Within MACE-MPA-0 (machine-learned potential), ordered CrSe0.5Te0.5 [Amm2, no. 38] (-2.25% equibiaxial strain in (100), other strain components zero) is found to have a strain energy per atom of 8.407 meV/atom and an average of the two in-plane principal stresses (tension taken as positive) of -2.612 GPa.
ZnCu2SiO4 [P-3m1, no. 164] was studied in MACE-MPA-0 (machine-learned potential), where its lowest optical phonon frequency at Γ (imaginary shown as negative) equals 61.10 cm-1.
Within DFT-PBE, SnSiGe2 [R3m] (+2% biaxial strain in the (10-10) plane) is found to have a calculated band gap of 0.0 eV.
Cd4KP3 [R-3m, no. 166] (under biaxial strain of +3% in the (0001) plane) was studied in HSEsol, where its calculated direct band gap equals 0.190 eV.
VMoN2 [P4/mmm, no. 123] (under an applied pressure of 5 GPa) was studied in DFT-PBEsol, where its a-axis lattice constant equals 2.956 Å, its unit cell dimension c equals 4.177 Å, its volumetric mass density equals 7.960 g cm⁻³, its avg. NN distance rNN equals 2.088 Å, its shortest center-to-vertex distance in the V coordination polyhedron equals 2.088 Å and its largest V–ligand distance in the first coordination shell equals 2.090 Å.
2H-Ge was studied in optB88-vdW, where its lowest optical phonon frequency at Γ (imaginary shown as negative) equals 49.73 cm-1.
In the lab, Te (P3221) shows a C33 of 71 GPa (single crystal), a C44 of 30.94 GPa (trigonal, single crystal, 298 K), a Poisson's ratio of 0.33 (hexagonal), a longitudinal speed of sound of 2610 m/s, or 2.61 km/s (hexagonal, 293 K), a transverse speed of sound of 1.41 km/s (polycrystal, 98% dense, ultrasonic pulse-echo) and a Debye temperature of 152 K (calorimetric, handbook value). Within DFT-r2SCAN, Te-I is found to have an elastic modulus C33 of 60.25 GPa, an elastic modulus C44 of 23.95 GPa, a νH of 0.218, an isotropic aggregate VP of 2.320 km/s, a transverse acoustic velocity vT in polycrystalline form of 1.393 km/s and an elastic-constant Debye temperature TD of 138.7 K.
Within DFT-PBE, ordered Ba0.5Ca0.5NbO3 [P4/mmm, no. 123] is found to have an E_f of -2.8 eV/atom.
Within DFT (LDA), Ga2TeSe [R3m] (-1% biaxial strain in the (0001) plane) is found to have a lowest optical phonon frequency at Γ (imaginary shown as negative) of 50.49 cm-1.
Within DFT (LDA), NiPdSi [F-43m, no. 216] (remark: without LO-TO splitting) is found to have a maximum zone-center phonon frequency (no LO-TO splitting) of 300 cm-1.
InHg [R-3m, no. 166] (under biaxial strain of -1.5% in the (0001) plane) was studied in DFT-PBE (remark: doubtful), where its strain energy per atom equals 1.260 meV/atom.
Within MACE-MPA-0+D3(BJ) (machine-learned potential), ordered SrHf0.5Ti0.5O3 [I4/m, no. 87] is found to have a cell volume per atom of 13 A^3/atom.
ordered ZnSn0.5Ge0.5O3 [R3, no. 146] (under biaxial strain of +2.25% in the (0001) plane) was studied in rigid-ion Morse (force field), where its strain energy per atom equals 13.06 meV/atom and its average of the two in-plane principal stresses (tension taken as positive) equals 8.602 GPa.
TaNb3C2N2 [C2/m] (+4.5% biaxial strain in the (100) plane) was studied in AM05, where its electronic DOS in a window of about ±0.2 eV centered on the Fermi energy equals 0.393 states/eV per atom, its strain energy per atom equals 70.08 meV/atom and its average of the two in-plane principal stresses (tension taken as positive) equals 21.92 GPa.
PNbS4 [P-6m2, no. 187] was studied in DFT-PBE, where its electronic DOS in a window of about ±0.2 eV centered on the Fermi energy equals 0.612 states/eV per atom.
Sn2BiNaO6 [P4/mmm, no. 123] was studied in SevenNet-0+D3(BJ) (machine-learned potential), where its lowest optical phonon frequency at Γ (imaginary shown as negative) equals -145.1 cm-1.